Calculated properties

At the HSE06@PBE level, Ge<sub>2</sub>Bi<sub>2</sub>Te<sub>5</sub> (Cm, No. 8) (under uniaxial strain of -3% in the [010] direction) shows a calculated minimum vertical band gap of 0.790 eV.
According to HSE06@PBE, InGaSSe (P-6m2) (-0.75% biaxial strain in the (0001) plane) has a calculated band gap of 1.45 eV.
At the PBE+D3(BJ) level, bismuth oxide iodide (Pnma, No. 62) shows a volume of 25.2 Å³ per atom. As measured, BiOI (P4/nmm) has a volume of 24.16 Å³/atom (diffraction).
According to PBEsol, cadmium metatantalate (P4<sub>2</sub>/mnm, No. 136) has a hole effective mass m<sub>h</sub>* harmonically averaged over directions of 1.979 m₀.
According to PBE+U, RbKVF<sub>5</sub> (C2/m, No. 12) has a unit-cell edge length a of 13.56 Å, a b-axis lattice constant of 5.955 Å, a unit-cell parameter c of 7.578 Å and a lattice angle β of the conventional cell of 117.2 °.
According to PBE, HfSiC<sub>2</sub> (P3m1, No. 156) (under uniaxial strain of +1% in the [0001] direction) has a calculated band gap of 1.12 eV.
At the PBE+D3(BJ) level, TaMo<sub>3</sub>S<sub>8</sub> (P-6m2, No. 187) (biaxially strained by +1.5% in the (0001) plane) shows a volume of 18.1 Å³ per atom.
According to HSE06@PBE, InAl<sub>2</sub>BP<sub>4</sub> (P3m1, No. 156) (uniaxially strained by +1.5% along [0001], zero transverse strain) has a calculated band gap of 0.95 eV.